DFT results

Formula; Space group; Case; Method; Mean atomic volume [Å^3/atom]; lab value
ZrWNb2N4; P3m1; -; TPSS; 11.0; -
Zr3Ti6CN2; C2/m; -; PET-MAD-S 1.6 (machine-learned potential); 15.3; -
Rb2NbSeCl5; I4mm; -; r2SCAN+D3(BJ)-ATM; 28.5; -
ZrPd3; I4/mmm; -; r2SCAN meta-GGA; 16.1; ZrPd3 (P63/mmc): volume 15.74 Å³/atom (diffraction)
zinc-blende SiGe; F-43m; +2.4% uniaxial strain along [001]; r2SCAN meta-GGA; 21.6; -
MgHg3S2SeTe; Cm; -; HSE06 hybrid DFT; 28.3; -
NbTaMo4; Cmm2; -; r2SCAN+D3(BJ)-ATM+SOC; 16.2; -
ThCr2Si2-type SrCo2Si2; -; -; HSE06 hybrid DFT; 16.3; -
AlHfIr2; Fm-3m; -; rev-vdW-DF2; 15.7; -
BaSF; C2/m; -; PET-MAD-S 1.6 (machine-learned potential); 22.7; volume 22.68 Å³/atom (293 K, diffraction)
BaSiSe3; C2/m; -; r2SCAN-L; 28.9; -
Ba2IrH5; I4mm; -; DFT (PBEsol); 15.7; -